DFT results

1. HfSnO4 (I4_1/amd): PBE0@PBE computed lowest direct band-gap energy E_dir 4.838 eV
2. CsCl-type CoFe, (110)-oriented surface, slab thickness = 10.0 Å: DFT (PBE) work function φ 4.80 eV
3. Ca2Pd3AuSi4 (C222): PET-MAD-S 1.6 (machine-learned potential) ΔHf -0.75 eV per atom
4. orthorhombic germanium selenide: rev-vdW-DF2 a-axis length 11.03 angstrom, lattice parameter b 3.888 angstrom, length of lattice vector c 4.405 angstrom, mass per unit volume 5.333 g/cm^3, average distance from each atom to its closest neighbor 2.588 angstrom, mean layer spacing 5.512 angstrom [expt.: a = 10.833, b = 3.836, c = 4.395 Å (orthorhombic alpha-GeSe, single crystal, 250.7 K, Pnma setting, single-crystal XRD, on the paper's own axes), density = 5.52 g/cm³ (orthorhombic)]
5. face-centered cubic palladium: WC V/N 14.6 Å3/atom [expt.: volume = 14.75 Å³/atom (diffraction)]
6. ordered Si1.5Ge0.5C (C2), (100)-oriented surface, slab thickness = 14.9 Å: DFT (PBE) conduction band minimum below the vacuum level 4.89 eV
7. Ti2GeSi3 (C2221), (110) surface, 17.9 Å film: DFT (PBEsol) work function φ 4.83 eV
8. face-centered cubic technetium, (001)-oriented surface, slab thickness = 11.6 Å: DFT (PBE) average distance from each atom to its closest neighbor 2.660 angstrom, distance between the top and bottom atomic planes of the slab 9.427 angstrom, closest atom–atom distance 2.630 angstrom
9. HfSiC2 (R3m), (11-20)-oriented surface, slab thickness = 6.6 Å: DFT (PBEsol) (remark: doubtful: it includes the strain energy of another functional's geometry) specific surface energy 1.74 J m⁻²
10. Fe2Co3Al (P4/mmm): PET-OMat-S (machine-learned potential) C44 130.8 GPa
11. lithium osmate (R-3c): DFT (LDA) mean density of states in a window of roughly ±0.4 eV centred on EF 0.565 states/eV per atom
12. Zn2STe (R3m), (11-20) surface, 8.1 Å film: DFT (PBE) conduction band minimum below the vacuum level 3.26 eV